Simulation summary

r²SCAN run on cesium calcium bromide in P63/mmc, hexagonal, (10-10)-oriented surface, 20.0 Å thick film finished: theoretical minimum direct band gap = 4.885 eV
PBEsol+SOC run on magnesium telluride in F-43m, cubic, (110)-oriented surface, 6.9 Å thick film finished: theoretical minimum direct band gap = 2.258 eV; vs expt.: bulk MgTe (F-43m): band gap 3.67 eV (2 K)
HSE06@PBE run on lithium aluminum disulfide in P3m1, trigonal, (11-20)-oriented surface, 9.4 Å thick film finished: theoretical minimum direct band gap = 3.621 eV
HSE06@PBE run on rhombohedral sodium niobate in R3c, rhombohedral finished: theoretical minimum direct band gap = 4.575 eV; vs expt.: NaNbO3 (Pbcm): smallest direct gap 4.45 eV (295 K, spectroscopic ellipsometry)